MACE-MPA-0 (machine-learned potential) gives BaGe₂ [P6/mmm, no. 191] a Voigt–Reuss–Hill shear modulus of 13.57 GPa, an E_VRH of 36.87 GPa, an energy per atom referenced to the I41/amd structure of 17.74 meV/atom and a Hill-averaged Poisson ratio of 0.358.
In experiments on Ga2Te5 (I4/m), the smallest direct gap is 1.36 eV (film, optical absorption corrected for scattering). rev-vdW-DF2 predicts that Ga2Te5 [C2/c] has a calculated bandgap of 0.5 eV.
PBEsol gives Ba₂UZnO₆ [Fm-3m, no. 225] (+4.5% biaxial strain in the (001) plane) a V/N of 15 Å3/atom.
r2SCAN predicts that SrMgAl₄ [P6/mmm, no. 191] (on the lattice of SrMgGa4) has a calculated bandgap of 0.0 eV.
r2SCAN+D3(BJ) gives ZrPt₂Se₃Te₃ [P31m, no. 157] a crystallographic density Dx of 7.602 g/cm³, a nearest-neighbor distance averaged over all atoms of 2.614 Å, a lattice parameter along the a axis of 6.555 Å, a lattice constant c of 6.463 Å and a ⟨d⟩ from the Zr site to its 3 NNs of 2.620 Å.
r2SCAN+D4 predicts that hexachlorobenzene (C₆Cl₆) (remark: doubtful) has a hole eff. mass (directional harmonic avg.) of 1.906 m0.
BEEF-vdW predicts that BiTlSeTe [P-6m2, no. 187] (remark: without LO-TO splitting) has an ω_max(Γ) of 142 cm-1.
SevenNet-l3i5 (machine-learned potential) gives CaOsPtSi₂ [I-4m2, no. 119] a bulk modulus of 134 GPa.
r2SCAN predicts that Hf₆ZrTiN₂ [P4/mmm, no. 123] (P4/mmm order with 67% unlike pairs) has an electronic DOS in a window of about ±0.4 eV centered on the Fermi energy of 0.830 states/eV per atom and an E − E(Fm-3m ordering) of -5.324 meV/atom.
LDA predicts that CS₂ [Cmce, no. 64] (at 2 GPa) has a hole eff. mass (directional harmonic avg.) of 0.740 m0.
mBJ predicts that Ba₄Zr₃O₁₀ [I4/mmm, no. 139] has an effective mass of electrons of 0.63 m0.
PET-OMat-S (machine-learned potential) predicts that ZnYGaSe₂Te₂ [C2, no. 5] has a Voigt–Reuss–Hill shear modulus of 16.30 GPa, an E_VRH of 41.47 GPa, a Hill-averaged Poisson ratio of 0.272, a polycrystalline longitudinal elastic wave velocity vl of 3.215 km s⁻¹, a transverse wave speed cT in a polycrystalline solid of 1.800 km s⁻¹ and a Debye temperature (elastic) of 191.9 K.